hexagonal MgV2B6 (magnesium vanadium boride) [P6/mmm, No. 191] | GGA-PBE | volume per atom: 8.4 Å^3/atom
CoMoCl5 [P-1] | r²SCAN+rVV10 | volume per atom: 22.6 Å^3/atom
tetragonal Ba3Ti3O10 (barium titanium oxide) [P4/mmm, No. 123] | GGA-PBE | volume per atom: 13.3 Å^3/atom
trigonal Mg13TlPb5 intermetallic [P3m1, No. 156] | GGA-PBEsol | volume per atom: 25.8 Å^3/atom
tetragonal Ag3Ni2F7 (silver nickel fluoride) [I4/mmm, No. 139] | r²SCAN+U | volume per atom: 12.9 Å^3/atom
monoclinic KPdRuF7 (potassium palladium ruthenium fluoride) [C2/c, No. 15] | r2SCAN meta-GGA | volume per atom: 16.4 Å^3/atom
hexagonal CsV3GeSb4 [P6/mmm, No. 191] | r2SCAN meta-GGA | volume per atom: 27.0 Å^3/atom
cubic Mo4Co2N (molybdenum cobalt nitride) [Fd-3m, No. 227] | r2SCAN meta-GGA | volume per atom: 12.6 Å^3/atom
orthorhombic Li2SnF6 (lithium hexafluorostannate) [Fddd, No. 70] | r2SCAN meta-GGA | volume per atom: 12.1 Å^3/atom
triclinic WO2(TeO3) [P-1, No. 2] | r²SCAN+D4 | volume per atom: 13.8 Å^3/atom
orthorhombic Mn4O3F5 [Imm2, No. 44] | r2SCAN meta-GGA | volume per atom: 11.4 Å^3/atom
zinc blende cuprous chloride [F-43m, No. 216] | r2SCAN meta-GGA | volume per atom: 19.2 Å^3/atom [measured: volume 19.90 Å³/atom (diffraction)]